Simulation summary

hybrid DFT (HSE06) gives MgHgS2 (space group R-3m) (+1% biaxial strain in the (0001) plane) a theoretical direct band gap of 3.126 eV. In experiments on unstrained BaO (NaCl type, Fm-3m), the smallest direct gap is 3.98 eV (single crystal, 2 K, direct gap at X point). hybrid DFT (HSE06) predicts that rock-salt BaO (space group Fm3̄m) (+1% biaxial strain in the (110) plane) has a theoretical direct band gap of 3.340 eV, an E(ε) − E(0) of 1.394 meV per atom and an average in-plane stress (tensile positive) of 1.300 GPa. M06-SX predicts that AuGaI4 (space group I-4) has a theoretical direct band gap of 3.156 eV. SOGGA11-X predicts that Co2SbAsSe2 (space group P21) (on the lattice of Co2SbAsS2) has a theoretical direct band gap of 3.258 eV. DFT (r2SCAN) gives ScAlN2 (space group P3m1) (-0.8% biaxial strain in the (0001) plane) a theoretical direct band gap of 3.395 eV. r²SCAN+SOC gives LuNaK₂F₆ (space group I4/m) a theoretical direct band gap of 5.731 eV. sX-LDA predicts that InRb₃P₂ (space group Ibam) (on the lattice of K3InP2) has a theoretical direct band gap of 1.036 eV. r²SCAN0 gives GeSiC2 (space group P-4m2) (at 5 GPa) a theoretical direct band gap of 3.606 eV. DFT (LDA) predicts that SnCaTe₂ (space group P4/mmm) has a theoretical direct band gap of 0.334 eV. hybrid DFT (HSE06) gives Ga₂AgLiS₄ (space group I4̄2m) (+2.4% biaxial strain in the (001) plane, other dimensions held) a theoretical direct band gap of 2.349 eV, an E(ε) − E(0) of 9.558 meV per atom and an average in-plane stress (tensile positive) of 2.927 GPa. HSE06+D3 predicts that PSI (space group P3m1) has a theoretical direct band gap of 1.809 eV. vdW-DF2 predicts that CdBe₄SSe₄ (space group Imm2) has a theoretical direct band gap of 2.539 eV. hybrid DFT (HSE06) predicts that Sc₂Sr₃O₅S (space group P4/mmm) (+2.25% biaxial strain in the (001) plane) has a theoretical direct band gap of 4.538 eV. GW (G0W0@r²SCAN) predicts that Nb₂Pb₂O₇ (space group C2/m) (on the lattice of Sn2Nb2O7) has a theoretical direct band gap of 4.193 eV. DFT (r2SCAN) predicts that SrPtAs2O8 (space group C2/m) has a theoretical direct band gap of 2.190 eV. optB88-vdW gives KMg4Sb3 (space group R-3m) a theoretical direct band gap of 0.774 eV. r²SCANh gives B3As2Sb (space group Imm2) (-1.2% biaxial strain in the (010) plane) a theoretical direct band gap of 1.929 eV. hybrid DFT (HSE06) predicts that Ca4As2HBr (space group R-3m) (on the lattice of Sr4As2HBr) has a theoretical direct band gap of 2.542 eV. As measured, Ga0.25Al0.75N (alloy, wurtzite, P63mc) has a band gap of 5.25 eV (film, 300 K, deep-UV photoluminescence). DFT (r2SCAN) predicts that ordered Ga₀.₂₅Al₀.₇₅N (space group P3m1) (+1.5% uniaxial strain along [0001]) has a theoretical direct band gap of 3.749 eV. r²SCAN50+SOC predicts that AuLi₃Cl₄ (space group R3m) has a theoretical direct band gap of 5.865 eV. MS-PBEl predicts that SnCaCu₂Se₃S (space group Cm) has a theoretical direct band gap of 0.648 eV. MS1 predicts that AlGa₅P₄Sb₂ (space group Pmm2) has a theoretical direct band gap of 0.692 eV. mBJ predicts that HfBaAs₂O₈ (space group C2/m) has a theoretical direct band gap of 6.064 eV. hybrid DFT (HSE06) gives TiCu₂Se₃ (space group C2/m) a theoretical direct band gap of 1.074 eV.